Formula	Space group	System	expt.	Method	Remark	Result
PrSCl	P4/nmm	shear strain of +2.4% between the [110] and [001] directions	-	PBEsol+SOC	-	highest spin moment of any atom 1.880 μ_B; largest magnitude of the atomic orbital moment μ_L 1.521 μ_B
CrPS3	C2/m	-	-	HSE06	-	highest spin moment of any atom 3.254 μ_B
CuMnO2	P-1	-	ordered moment = 3.05 μB (triclinic, magnetically ordered, powder, for Mn, earlier neutron diffraction)	vdW-DF-cx	-	highest spin moment of any atom 3.478 μ_B
κ-Zr9Mo4Fe	-	-	-	PBE	-	highest spin moment of any atom 0.000 μ_B
BaCrF6	Fm-3m	-	-	r²SCAN+SOC	-	highest spin moment of any atom 1.995 μ_B; largest magnitude of the atomic orbital moment μ_L 0.144 μ_B
CdMnSe2	R3m	-	-	PBEsol	not the ground state	highest spin moment of any atom 4.294 μ_B
CeAu6Si2	P4/mmm	-	-	PBEsol+SOC	-	highest spin moment of any atom 0.551 μ_B; largest magnitude of the atomic orbital moment μ_L 0.512 μ_B
α-TeVO4	P21/c	(100) biaxial strain, ε = +0.5%	-	PBEsol	-	highest spin moment of any atom 0.986 μ_B; elastic strain energy 0.275 meV/atom; mean biaxial stress (tension positive) 0.934 GPa
cesium hexafluororhenate(IV)	P-3m1	(0001) biaxial strain, ε = -1.5%	-	PBEsol	-	highest spin moment of any atom 2.454 μ_B; elastic strain energy 1.690 meV/atom; mean biaxial stress (tension positive) -0.725 GPa
CoPt4Fe3	I4/mmm	-	-	HSE06	not the ground state	highest spin moment of any atom 3.659 μ_B
TiVCr2N4	Pmm2	pressurized to 4.5 GPa	-	HSE06	doubtful	highest spin moment of any atom 2.627 μ_B
C4H12Br2CuN20	P4nc	on the lattice of C4H12Cl2CuN20	-	HISS	-	highest spin moment of any atom 0.783 μ_B